C4H9NO2Se [P-1], +0.5% [010] uniaxial strain by HSE06+D3(BJ) (remark: doubtful) => harmonic mean of the directional hole effective masses 2.544 m0
LaGa2 [P6/mmm], -1% [1-100] uniaxial strain by r²SCAN => lattice constant a 4.264 Å, lattice parameter c 4.504 Å, ρ 6.478 g/cm^3, average nearest-neighbor distance ⟨dNN⟩ 2.750 Å, shortest Ga–neighbor distance in the first coordination shell 2.461 Å, longest Ga–neighbour distance in the first coordination sphere 2.473 Å [experimental value: unstrained LaGa2 (AlB2 type, P6/mmm): a = 4.32, c = 4.396 Å]
LiScTe2 [Pnnm] by SCAN+rVV10 (remark: doubtful: it includes the strain energy of another functional's geometry) => total energy with respect to the P-3m1-ordered phase 36.93 meV/atom
YFeIn [C2/m], at a pressure of 4 GPa by PBEsol+DMFT => largest screened d-shell local moment in the paramagnetic phase 0.633 μB, largest instantaneous d-shell magnetic moment 1.854 μB, mass enhancement factor 1.758
W8Pt [I4/mmm], at 12 GPa by GGA-PBEsol => D(E) averaged from about 0.2 eV below to about 0.2 eV above EF 0.794 states/eV per atom
Co2VSi2 [I4/mmm] by LAK (remark: doubtful: a missing or small moment may come from starting with too little spin, or none) => D(E) averaged from about 0.2 eV below to about 0.2 eV above EF 0.534 states/eV per atom
C6H18B3Cl6N3Ge3 [R3c] by LDA (remark: doubtful) => harmonic mean of the directional hole effective masses 4.855 m0
Li2CdGeSe3Te [Cm] by TPSSh => theoretical Eg^dir 1.820 eV
Sc3As2Se [P-3m1], +0.5% [11-20] uniaxial strain by PET-OMat-S (machine-learned potential) => volume per atom 20.8 Å³/atom
Li2HgSnS2Te2 [C2], under +3.6% shear between [010] and [001] by r²SCAN => theoretical bandgap energy 1.43 eV
Na4Y2ScInS8 [C2/m], (100) biaxial strain, ε = +1% by r²SCAN => volume per atom 21.9 Å³/atom
Rh2Ga2Sn [P-3m1] by HISS => compression modulus 163 GPa
wurtzite CdO [P63mc], from an initial WZ structure by M05 => theoretical Eg^dir 2.329 eV [experimental value: CdO (cubic, Fm-3m): smallest direct gap = 2.27 eV]
V3AlN2 [P63/mmc] by r²SCAN => D(E) averaged from about 0.4 eV below to about 0.4 eV above EF 0.837 states/eV per atom, polycrystalline shear modulus in the Voigt-Reuss-Hill approximation 136.6 GPa, Hill-averaged Young's modulus 340.5 GPa, single-crystal elastic constant C11 399.9 GPa, single-crystal elastic constant C12 137.2 GPa, single-crystal elastic constant C13 132.0 GPa
cubic Mg2Ge, in the unit cell of Mg2Si by r²SCAN => ν_VRH 0.165, longitudinal acoustic velocity (polycrystalline average) 6.362 km s⁻¹, aggregate shear-wave velocity VS 4.031 km s⁻¹, ΘD (elastic) 477.6 K [experimental value: unstrained Mg2Ge (Fm-3m): Debye temperature = 488 K (calorimetric, specific heat)]
SrCrF6 [Fm-3m] by PET-OMat-S (machine-learned potential) => polycrystalline shear modulus in the Voigt-Reuss-Hill approximation 18.66 GPa, Hill-averaged Young's modulus 49.73 GPa, single-crystal elastic constant C11 128.0 GPa, single-crystal elastic constant C12 10.08 GPa, single-crystal elastic constant C44 6.37 GPa, ν_VRH 0.332